DFT results

DFT-PBE gives GaTi₃N₄ in Pm-3m a formation energy of -1.19 eV per atom.

DFT-PBEsol gives skutterudite rhodium triantimonide a lattice constant a of 9.248 Å, a density of 7.864 g/cm³ and a mean distance to the nearest neighbour of 2.608 Å. In experiments on it, a = 9.232 Å (skutterudite, 298 K) and the density is 7.9 g/cm³ (skutterudite, 298 K, X-ray density).

DFT-PBE gives rock-salt InN in Fm-3m a volume of 13.1 Å³ per atom. Experimentally, InN (P63mc) has a volume of 15.39 Å³/atom (diffraction).

DFT-PBEsol gives TiZrN₂ in R-3m (-0.8% isotropic strain within the (0001) plane) a volume of 10.5 Å³ per atom.

DFT-r2SCAN gives cubic perovskite barium stannate a Poisson's ratio (Hill average) of 0.228, a longitudinal speed of sound in a polycrystal of 6.386 km/s, a transverse speed of sound in a polycrystal of 3.791 km/s and an elastic Debye temperature of 516.8 K. Experiment gives it a Poisson's ratio of 0.221 (polycrystal, 95% dense, ultrasonic pulse-echo), a longitudinal speed of sound of 6.373 km/s (polycrystal, 95% dense, ultrasonic pulse-echo), a transverse speed of sound of 3333 m/s (cubic, single crystal, 298 K) and a Debye temperature of 497 K (single crystal, calorimetric, flux-grown, undoped).

DFT-r2SCAN gives MoW₃O₁₂ in I4mm (at 6 gigapascals) a lattice constant a of 7.459 Å, a lattice constant c of 7.800 Å, a density of 6.425 g/cm³, a mean distance to the nearest neighbour of 1.813 Å, a shortest distance from W to its first shell of neighbours of 1.742 Å and a longest distance from W to its first shell of neighbours of 1.890 Å.

DFT-PBEsol gives MnFe3Pt2Ni2 in Pmmm a formation energy of -0.06 eV per atom.

revPBE gives Fe₂BiTiO₆ in R3 a density of states at the Fermi level of 1.227 states/eV per atom, a spin polarisation near the Fermi level of 12.14 % and a largest spin moment on one atom of 3.731 μB.

PET-MAD-S 1.6 (machine-learned potential) predicts that Sb4Te2Se in R-3m (remark: doubtful: it relaxed to a cell whose proportions differ from the given one's by over 8%) has an elastic constant C44 of 13.84 GPa.

DFT-PBE predicts that MgCd3Zn2O6 in P3m1 has a shear modulus (Hill average) of 25.81 GPa, a Young's modulus (Hill average) of 71.43 GPa, an elastic constant C11 of 133.8 GPa, an elastic constant C12 of 79.03 GPa and an elastic constant C13 of 83.38 GPa.

PET-OMat-S (machine-learned potential) predicts that Al₂RhLi in Fm-3m (+2% isotropic strain within the (001) plane) (remark: without LO-TO splitting) has a highest zone-center phonon of 436 cm⁻¹.

GFN1-xTB (tight binding) predicts that In₈P₇Sb in Cm has a volume of 27.4 Å³ per atom.